{"formula": "layered LiMnO2", "xc": "HSE06 hybrid DFT", "formation energy [eV per atom]": -2.0, "experiment": "LiMnO2 (Pmmn): formation enthalpy -839.4 kJ/mol (powder, 300 K)"}
{"formula": "SmFe2H6", "sg": "R3m", "case": "NSP calculation", "xc": "r2SCAN meta-GGA", "formation energy [eV per atom]": -0.1}
{"formula": "Ba5Cr5O14", "sg": "P-3m1", "xc": "r2SCAN+U", "formation energy [eV per atom]": -2.7}
{"formula": "Sr3Ga2O6", "sg": "I4/mmm", "xc": "r2SCAN0", "formation energy [eV per atom]": -2.7}